Calculated properties

crystal & space group & system & theory & remark & result & measured \\
\hline
monoclinic Na$_{2}$Bi$_{2}$S$_{3}$Te & Cm & - & GLLB-SC & - & computed smallest valence-to-conduction band gap at the same k-point 2.415 eV & - \\
monoclinic ordered Cd$_{0.75}$Zn$_{0.25}$O & Cm & - & MACE-MPA-0 (machine-learned potential) & - & volume per atom 15.7 Å³/atom & - \\
CdPbO2 & - & sheet, +1% biaxial strain in its plane & HSE03 & - & computed smallest valence-to-conduction band gap at the same k-point 3.788 eV & - \\
Cs2TiCl6 & Fm-3m & on the lattice of Cs2ZrCl6 & HSE06 hybrid DFT & - & computed smallest valence-to-conduction band gap at the same k-point 3.647 eV & - \\
rhombohedral RhCo intermetallic & R$\bar{3}$m & - & DFT (PBE) & - & net magnetization 1.15 Bohr magnetons per atom & - \\
full-Heusler MnCo$_{2}$Si & - & - & DFT (PBEsol) & - & elastic-constant Debye temperature T$_{D}$ 593.1 K & Debye temperature = 520 K (calorimetric, low-temperature specific heat) \\
matlockite (PbFCl) & P4/nmm & under 6 GPa pressure & DFT (PBE) & - & computed E$_{g}$ 3.44 eV & PbFCl (P4/nmm) at ambient pressure: optical gap = 4.59 eV (single crystal, transmission edge) \\
trigonal YScGaN$_{3}$ (yttrium scandium gallium nitride) & P3m1 & - & DFT (PBE) & - & average electron effective mass 0.37 m₀ & - \\
monoclinic GeSi$_{2}$O$_{6}$ & C2 & +1.6% (100) biaxial strain & GLLB-SC & doubtful & reciprocal of the direction-averaged inverse hole effective mass 3.764 m₀ & - \\
orthorhombic PdNi$_{6}$AuIn$_{4}$ intermetallic & Pmm2 & - & PW91 & doubtful: it includes the strain energy of another functional's geometry & heat of formation 0.00 eV atom⁻¹ & - \\
monoclinic Bi$_{2}$Sb$_{2}$As$_{3}$Br$_{3}$ & Cm & - & PBE+D3(BJ) & - & lattice parameter along the a axis 15.18 Å; b 4.053 Å; c 9.179 Å; calculated density 6.621 g cm⁻³; average nearest-neighbour interatomic distance 2.751 Å; conventional-cell β 90.70 deg & - \\
WS2 & P63/mmc & +2% biaxial strain in the (0001) plane & PET-OMat-S+D3(BJ) (machine-learned potential) & - & volume per atom 18.2 Å³/atom & unstrained WS2 (P63/mmc): volume = 17.68 Å³/atom (diffraction) \\